Simulation summary

Formula & Space group & System & Method & Remark & Result & measured \\
\hline
Au2Cs4SbP & Amm2, #38 & - & HSE06 & - & calculated smallest valence-to-conduction band gap at the same k-point 1.682 eV; hole effective mass (harmonic mean over directions) 1.012 m_0 & - \\
Al2GaP3 & Cc, #9 & - & DD-PBE0 & - & calculated smallest valence-to-conduction band gap at the same k-point 2.533 eV & - \\
ScHI2 & R3m, #160 & under +3% shear between [1-100] and [0001] & HSE03 & - & calculated smallest valence-to-conduction band gap at the same k-point 3.121 eV; hole effective mass (harmonic mean over directions) 0.853 m_0 & - \\
Cd6S2SeTe3 & P3m1, #156 & - & LAK & - & calculated smallest valence-to-conduction band gap at the same k-point 0.707 eV & - \\
AlB5N6 & P3m1, #156 & -3.6% biaxial strain parallel to (10-10), zero out-of-plane strain & vdW-DF-cx & - & calculated smallest valence-to-conduction band gap at the same k-point 4.689 eV & - \\
Sr6SbP5 & P31m, #157 & - & B3PW91 & - & calculated smallest valence-to-conduction band gap at the same k-point 2.129 eV & - \\
BeTiIrAl & F-43m & - & HSE06 & - & calculated smallest valence-to-conduction band gap at the same k-point 1.619 eV; hole effective mass (harmonic mean over directions) 0.517 m_0; VRH shear modulus G 82.78 GPa; VRH-averaged elastic modulus E 217.9 GPa; c11 243.3 GPa; c12 174.3 GPa & - \\
Na3Ba3As2Bi & P-62m, #189 & - & evGW0@r2SCAN & - & calculated smallest valence-to-conduction band gap at the same k-point 1.591 eV & - \\
PtRbCsH4 & I-4m2, #119 & +2% uniaxial deformation along [100], cell otherwise fixed & r2SCAN & - & calculated smallest valence-to-conduction band gap at the same k-point 2.979 eV & - \\
aluminum monosulfide (AlS) & P6_3/mmc, #194 & - & LDA & - & calculated smallest valence-to-conduction band gap at the same k-point 2.278 eV & - \\
BiCsS2 & R3m, #160 & keeping the CsBiSe2 lattice & HSE06 & - & calculated smallest valence-to-conduction band gap at the same k-point 2.268 eV & unstrained BiCsS2 (β, CsSbS2 type, P21/c): band gap = 1.43 eV \\
Ti2N2O & P-3m1, #164 & - & r2SCAN+D3(BJ) & - & calculated smallest valence-to-conduction band gap at the same k-point 1.045 eV & - \\
C4H6N2Te2Ge & Pmmn, #59 & - & rVV10 & doubtful: it relaxed to a cell whose proportions differ from the given one's by over 8% & calculated smallest valence-to-conduction band gap at the same k-point 2.329 eV & - \\
Ca4SnTe5 & I4/mmm & at 3 GPa & HSE06 & - & calculated smallest valence-to-conduction band gap at the same k-point 0.848 eV & - \\
InCuSi2O6 & R3, #146 & +1% biaxial strain parallel to (0001), zero out-of-plane strain & M06-SX & - & calculated smallest valence-to-conduction band gap at the same k-point 3.079 eV & - \\
Cd2Pb3S5 & I4/mmm, #139 & biaxial ε_∥ = +0.75%, (100) plane & r2SCAN & - & calculated smallest valence-to-conduction band gap at the same k-point 1.004 eV & - \\
Cd2MgSSe2 & Cm, #8 & - & DD-RSH-CAM & - & calculated smallest valence-to-conduction band gap at the same k-point 2.869 eV & - \\
SnSe & R-3m & - & SCAN & doubtful: the gap is so narrow that the bands may be crossed or inverted & calculated smallest valence-to-conduction band gap at the same k-point 0.133 eV & SnSe (orthorhombic (GeS-type, Pnma)): smallest direct gap = 1.07 eV (single crystal, 20 K, photoreflectance) \\
SiO2 & P6322 & -1.6% uniaxial strain along [11-20] & HSE06 & - & calculated smallest valence-to-conduction band gap at the same k-point 7.407 eV; median energy of optical transitions 15.91 eV & unstrained SiO2 (P42/mnm): optical gap = 8.75 eV (single crystal, 290 K, optical absorption threshold) \\
HfY2O5 & Cmcm, #63 & - & PBE0@PBE & - & calculated smallest valence-to-conduction band gap at the same k-point 6.762 eV & - \\
ZnMg4SeTe4 & I-4m2, #119 & keeping the Cd4ZnSeTe4 lattice & HSE06 & - & calculated smallest valence-to-conduction band gap at the same k-point 2.647 eV & - \\
NbInP2O8 & C2/m, #12 & under an applied pressure of 3 GPa & PBEsol & - & calculated smallest valence-to-conduction band gap at the same k-point 1.318 eV & - \\
ZnSnPb5Se7 & R3m, #160 & - & HSE06 & - & calculated smallest valence-to-conduction band gap at the same k-point 0.843 eV & - \\
SnMgSeTe & P6_3mc, #186 & - & rev-vdW-DF2 & - & calculated smallest valence-to-conduction band gap at the same k-point 1.173 eV & - \\